First-principles data

compound; symmetry; case; method; remark; result; experiment
Nb₂Mo₃N₅; P-6m2, No. 187; C_N defect (site 3 of 3), 1/20 substitution; MACE-MPA-0 (machine-learned potential); -; substitution energy 0.65 eV; -
Nb3Mo2Ru; -; (010) film, about 14 Å thick ({110} on the underlying cubic axes); DFT-PBEsol; -; computed band gap 0.00 eV; -
Zr4WZn3; P4/mmm; Al substituting for Zn (next to 1 W, 5 Zn and 8 Zr), 1 in 12; DFT-r2SCAN; -; "lattice constant a 3.373 Å; lattice constant c 13.13 Å; mean distance from the doped site to its 14 nearest neighbours 3.104 Å; change in volume per atom 0.332 %"; -
Ti₄NiGaN₂; P-6m2, No. 187; In_Ga defect, 1/4 substitution; DFT-HSE06; -; substitution energy 0.78 eV; -
double perovskite MgLa₂ZrO₆; -; -; WC; doubtful: it includes the strain energy of another functional's geometry; formation energy -3.49 eV/atom; -
C40 TaSi2; P6422; -; DFT-HSE06; -; bulk modulus 201 GPa; bulk modulus = 192.5 GPa (295 K, resonant ultrasound spectroscopy)
MnRhCl₆; C2, No. 5; -; DFT-HSE06; doubtful; computed band gap 1.17 eV; -
Mg₆Pd₅Sn (010); Immm, No. 71; 10.0-Å-thick slab; HISS; -; computed band gap 0.00 eV; -
SrPb₃Te₄; Cmmm, No. 65; v_Te (q = 0) defect (next to 5 Pb and 1 Sr), pure-element reservoirs, 32-atom supercell; DFT-HSE06; doubtful: it includes the strain energy of another functional's geometry; formation energy 2.65 eV; -
Y₂RuCo; P4/mmm, No. 123; Ni_Co defect, 1/8 substitution; PBEsol+DMFT; -; largest instantaneous moment of a d shell 1.534 μB; -
NbIr; Pmma; (100) surface, 6.8 Å film; DFT-HSE06; -; density of states within about 0.2 eV of the Fermi level 0.887 states/eV per atom; -
Ba4SrZn5; P4/mmm; -; PET-OMAD-S (machine-learned potential); -; bulk modulus 25 GPa; -